Calculations on CdSiSb₂ (No. 122) with DFT-HSE06 yield a Voigt–Reuss–Hill shear modulus of 27.35 GPa, a polycrystalline Young's modulus (Hill) of 69.83 GPa, an elastic modulus C11 of 78.91 GPa, an elastic modulus C12 of 38.52 GPa, an elastic modulus C13 of 40.55 GPa and an elastic modulus C33 of 72.07 GPa.

With DFT-HSE06, we obtain for the (1 1 0) surface of Pd₄AuSn (No. 12) (7.1 Å thick) (remark: doubtful: it includes the strain energy of another functional's geometry) a specific surface energy of 1.4 J m-2.

Calculations on the S_Te defect (next to 3 Na, 1 Sr and 2 Th) in Na₂SrThTe₄ (No. 10) (1 of 16 replaced) with DFT-HSE06 yield a substitution energy E_sub of -0.8 eV.

With DFT-PBEsol, we obtain for the (101̄1) surface of CaIr₂O₆ (No. 162) (9.9 Å thick) a magnetic moment per atom of 0.1 μB per atom.

With DFT-HSE06, we obtain for RuPd₃Si₄ (No. 6) a calculated E_gap of 0.0 eV.

With SOGGA11, we obtain for Zr₂Ti₂Se₅S₃ (No. 8) (remark: doubtful: it includes the strain energy of another functional's geometry) a mixing enthalpy with respect to P2/m ZrTiSe₄ and P2/m ZrTiS₄ of -11.59 meV/atom.

Calculations on the neutral V_La defect in LaNb₂Al₄ (No. 139) (28-atom host supercell, chemical potentials taken from the elemental phases) with DFT-PBEsol yield an E_form of 2.8 eV.

With r2SCAN+SOC, we obtain for the (1 1 0) surface of ThSi2-type YSi₂ (No. 141) (11.1 Å thick) a density of electronic states g(E) within roughly 0.2 eV on either side of the Fermi level of 0.449 states/eV per atom.

Calculations on YHf₂Rh₃ (No. 123) with DFT (LDA) yield a density of electronic states g(E) within roughly 0.2 eV on either side of the Fermi level of 0.803 states/eV per atom.

Measurements on bulk HfSe3 (P21/m) find a band gap of 1.02 eV. Calculations on an atomically thin sheet of HfSe₃ (No. 11) (2-layer-thick film) with HSE06+D3 yield a calculated E_gap of 1.1 eV.

With DFT-PBEsol, we obtain for the Rh_Cu defect in chalcopyrite CuInS₂ (1 of 8 replaced) (remark: doubtful: the moment doesn't fit the electron count, so bands are partly filled on this k-mesh) a total magnetic moment per cell of 0.741 μ_B and a largest atomic spin magnetic moment of 0.343 μ_B.

Calculations on the neutral Oᵢ defect in Sr₄TaTi₃O₁₂ (No. 229) (40-atom host supercell, chemical potentials taken from the elemental phases) with DFT-r2SCAN yield an E_form of -0.2 eV.

Calculations on the (100) surface of InGa4As4Sb (Imm2) (6.2 Å film) with PET-OMAD-S (machine-learned potential) yield a specific surface energy of 0.6 J m-2.

Calculations on the (0 1 0) surface of Fe₂Co₂Al₇ (No. 12) (11.1 Å thick) with PBEsol+DMFT yield a largest persistent d-electron local moment in the paramagnet of 0.773 μ_B, a largest instantaneous d-shell magnetic moment of 1.853 μ_B and a quasiparticle mass renormalisation of 1.832.

With DFT-HSE06, we obtain for TaNbW2 (P4mm) a calculated E_gap of 0.0 eV.

When bulk Ca2SnS4 (orthorhombic) is measured, the band gap is 2.32 eV. With sX-LDA, we obtain for the (1 0 0) surface of Ca₂SnS₄ (No. 55) (17.6 Å thick) a calculated E_gap of 1.0 eV.

Calculations on ZrTi₆Si₄ (No. 166) with PET-OMAD-S (machine-learned potential) yield a volume of 16 Å³ per atom.

Calculations on the (1 0 0) surface of FeIr₂Rh (No. 119) (5.6 Å thick) with BEEF-vdW yield a density of electronic states g(E) within roughly 0.2 eV on either side of the Fermi level of 1.460 states/eV per atom, a degree of spin polarisation around E_F of -11.47 % and a largest atomic spin magnetic moment of 3.057 μ_B.

With DFT-HSE06, we obtain for ZrSeS (No. 74) a mixing enthalpy with respect to Fd3̄m ZrS₂ and Fd3̄m ZrSe₂ of 1.577 meV/atom.

Calculations on the Hf_Sc defect in MgScCrS₄ (No. 74) (1 of 4 replaced) with TM (remark: doubtful: it includes the strain energy of another functional's geometry) yield a substitution energy E_sub of 1.1 eV.

With DFT-PBEsol, we obtain for YZn₂Ga₂ (No. 69) a volume of 18 Å³ per atom.

With DFT-r2SCAN, we obtain for the (101̄0) surface of IrNi₅ (No. 189) (7.5 Å thick) a work function φ of 4.4 eV.

Calculations on PtRh3Al4 (Im-3m) with SOGGA yield a density of electronic states g(E) within roughly 0.4 eV on either side of the Fermi level of 0.463 states/eV per atom and a frequency of the highest optical mode at Γ in the computed cell of 337.4 cm⁻¹.

With mBJ, we obtain for Mg3Zn5O8 (Pm) a calculated E_gap of 3.1 eV.

With LDA+U, we obtain for FeHgO (No. 12) a density of electronic states g(E) within roughly 0.2 eV on either side of the Fermi level of 0.287 states/eV per atom, a degree of spin polarisation around E_F of 9.32 % and a largest atomic spin magnetic moment of 3.344 μ_B.

With rVV10, we obtain for an atomically thin sheet of TiTe₅ (No. 63) (1L) a work function φ of 4.6 eV.

Calculations on a neutral B interstitial in Zr4CuC2 (Cmcm) (28-atom cell) with rev-vdW-DF2 yield a density of electronic states g(E) within roughly 0.4 eV on either side of the Fermi level of 0.607 states/eV per atom.

With DFT-r2SCAN, we obtain for Co₅Ag₃ (No. 1) a density of electronic states g(E) within roughly 0.4 eV on either side of the Fermi level of 0.724 states/eV per atom, a degree of spin polarisation around E_F of -64.90 % and a largest atomic spin magnetic moment of 1.954 μ_B.

With DFT-PBEsol, we obtain for the neutral Mg_Ga defect in Mg₂Co₃Ga (No. 166) (24-atom host supercell, chemical potentials taken from the elemental phases) an E_form of 1.5 eV.

Calculations on the Hf_Ti defect in CuTi₂Te₄ (No. 141) (1 of 8 replaced) with DFT-r2SCAN yield a density of electronic states g(E) within roughly 0.4 eV on either side of the Fermi level of 0.457 states/eV per atom, a degree of spin polarisation around E_F of 70.99 %, a total magnetic moment per cell of 4.127 μ_B and a largest atomic spin magnetic moment of 0.724 μ_B.

Calculations on CuAlF₆ (No. 148) with LDA+U (remark: doubtful) yield a directional harmonic mean hole mass ⟨1/m_h*⟩⁻¹ of 6.006 mₑ.

With DFT-PBEsol, we obtain for the Ga_Si defect (site 6 of 7) in Si₇C₃Ge₄ (No. 1) (1 of 14 replaced) a substitution energy E_sub of -0.1 eV.